Computed values

Task: estimate the r²SCAN result for GeNbS4 [Pm].
Answer: volume 23.5 Å³ per atom

Q: What does r²SCAN give for VMoC2 [P6_3/mmc]?
A: The volume is 9.6 Å³ per atom.

Q: What does r²SCAN+rVV10 give for BiInSe3 [R3m]?
A: The volume is 29.4 Å³ per atom.

Q: What does r²SCAN give for RbTiIO6 [P312]?
A: The volume is 16.3 Å³ per atom.

Task: estimate the r²SCAN result for BaO [P6_3/mmc].
Answer: volume 20.9 Å³ per atom

Task: estimate the optB86b-vdW result for rucklidgeite (PbBi2Te4) [R-3m].
Answer: volume 34.3 Å³ per atom

Q: What does r²SCAN give for PtCuSb [F-43m]?
A: The volume is 18.9 Å³ per atom.

Q: What does r²SCAN+rVV10 give for AgI2 [R-3m]?
A: The volume is 39.7 Å³ per atom.

Q: What does r²SCAN+rVV10 give for RbAuTe [Cmcm]?
A: The volume is 39.0 Å³ per atom.
Measurements on RbAuTe (P63/mmc) find a volume of 32.81 Å³/atom (diffraction).

Task: estimate the r²SCAN+rVV10 result for Ge2TeSe [P2_1/m].
Answer: volume 26.1 Å³ per atom

Q: What does r²SCAN give for K2Mg2TeO6 [C2/m]?
A: The volume is 13.8 Å³ per atom.

Q: What does HSE give for LiHgB3O6 [P2_1]?
A: The volume is 12.2 Å³ per atom.

Task: estimate the GGA-PBEsol result for NaLi2Br3 [Cmc2_1].
Answer: volume 27.2 Å³ per atom

Task: estimate the r²SCAN+rVV10 result for Li2Tl2SiSe4 [Ibam].
Answer: volume 24.9 Å³ per atom

Task: estimate the r²SCAN result for Nb6HgIn [Pm-3].
Answer: volume 18.5 Å³ per atom

Q: What does r²SCAN give for CsGaH3 [C2/m]?
A: The volume is 22.9 Å³ per atom.

Q: What does GGA-PBEsol give for BaTlPb [P3m1]?
A: The volume is 35.6 Å³ per atom.

Task: estimate the r²SCAN result for LuZr3Ni2 [Cmmm].
Answer: volume 19.0 Å³ per atom

Task: estimate the r²SCAN result for TbAg2Si2 [I4/mmm].
Answer: volume 18.4 Å³ per atom
Experiment gives it a volume of 18.29 Å³/atom (diffraction).

Q: What does GGA-PBEsol give for Zr6ReBi2 [P-62m]?
A: The volume is 22.1 Å³ per atom.

Q: What does r²SCAN give for Ba4GeNI [I4mm]?
A: The volume is 35.8 Å³ per atom.

Task: estimate the r²SCAN result for LuMgF5 [Pmma].
Answer: volume 13.8 Å³ per atom

Task: estimate the rev-vdW-DF2 result for orthorhombic HgO.
Answer: volume 17.0 Å³ per atom
Measurements on HgO (Pnma) find a volume of 16.07 Å³/atom (diffraction).

Q: What does r²SCAN give for KC3 [P-3m1]?
A: The volume is 18.7 Å³ per atom.